First-principles data

Q: What does DFT-PBE give for the (100) surface of zinc monoxide (ZnO) (#136) (5.5 Å thick layer)?
A: The calculated band-gap energy is 1.41 eV.
In the lab, bulk ZnO (P63mc) shows a band gap of 3.37 eV (powder, 10 K, photoluminescence).

Task: estimate the PBE+rVV10L result for ZnSb₂ (#205).
Answer: density of electronic states g(E) within roughly 0.4 eV on either side of the Fermi level 0.498 states/eV per atom

Task: estimate the DFT-PBEsol result for MgCd₂Te₃ (#8).
Answer: volume 33.9 Å3/atom

Task: estimate the DFT-PBEsol result for LaCu₂Si₂ (#139).
Answer: formation energy -0.64 eV atom⁻¹